- Zr2HfSiO8 in I-4: PBE0@PBE calculated widest gap near the Fermi level 6.938 eV, calculated gap between filled and empty levels 6.938 eV
- SnSSe in P3m1: LDA calculated widest gap near the Fermi level 0.567 eV, calculated gap between filled and empty levels 0.567 eV [measured: SnSSe (alloy, P-3m1): band gap = 1.59 eV (nanostructure, diffuse reflectance)]
- Mo3WS8 in P-6m2, neutral W_Mo center (site 1 of 2), 48-atom cell: HSE06@PBE calculated widest gap near the Fermi level 1.406 eV, calculated gap between filled and empty levels 1.406 eV
- Ga2ZnO4 in I4_1/amd: HSE03 calculated widest gap near the Fermi level 4.073 eV, calculated gap between filled and empty levels 4.073 eV
- Ge3Si7 in R3m, neutral Si_Ge center (site 3 of 3), 30-atom cell: HSE06@PBE calculated widest gap near the Fermi level 1.131 eV, calculated gap between filled and empty levels 1.131 eV [measured: Si0.7Ge0.3 (alloy, amorphous): optical gap = 1.5 eV (film, hydrogenated (a-SiGe:H), Tauc plot)]
- In2SeS in P-3m1: PBE+D3(BJ) calculated widest gap near the Fermi level 0.567 eV, calculated gap between filled and empty levels 0.567 eV
- TlSe-type TlS: PBEsol calculated widest gap near the Fermi level 0.243 eV, calculated gap between filled and empty levels 0.243 eV [measured: band gap = 0.9 eV]
- Al2Sc3N5 in R-3m, neutral Al_Sc center (site 2 of 2), 40-atom cell: HSEsol calculated widest gap near the Fermi level 1.730 eV, calculated gap between filled and empty levels 1.730 eV
- 6H-PbI2, S_I center (site 3 of 6), 1 in 24: r2SCAN+rVV10 calculated widest gap near the Fermi level 2.522 eV, calculated gap between filled and empty levels 0.000 eV [measured: undoped PbI2 (hexagonal, P-3m1): band gap = 2.3 eV (300 K, direct)]
- Hf2TiVO8 in Pm: PBEsol0 (remark: doubtful) calculated widest gap near the Fermi level 3.455 eV
- Al3GaP2As2 in Pm, neutral As_P center (next to 3 Al and 1 Ga), 32-atom cell: HSE06@PBE calculated widest gap near the Fermi level 2.080 eV, calculated gap between filled and empty levels 2.080 eV
- Si2SnGe in P-4m2: AM05 calculated widest gap near the Fermi level 0.217 eV, calculated gap between filled and empty levels 0.217 eV
- monoclinic HfO2 in P2_1/c, neutral F_i center, 24-atom cell: HSE06 calculated widest gap near the Fermi level 3.399 eV, calculated gap between filled and empty levels 2.304 eV, net spin moment of the cell 1 μB, largest spin moment on one atom 0.603 μB [measured: undoped HfO2 (monoclinic, P21/c): band gap = 5.7 eV]
- As2Te3 in C2/m: HSE06@PBE calculated widest gap near the Fermi level 0.700 eV [measured: band gap = 1.0 eV (monoclinic, 0 K)]
- GeSiO4 in C2221: HSE06@PBE calculated widest gap near the Fermi level 6.317 eV, calculated gap between filled and empty levels 6.317 eV
- InScN2 in P4/mmm, Se_N center (next to 2 In and 4 Sc), 1 in 16: LAK calculated widest gap near the Fermi level 0.997 eV, calculated gap between filled and empty levels 0.000 eV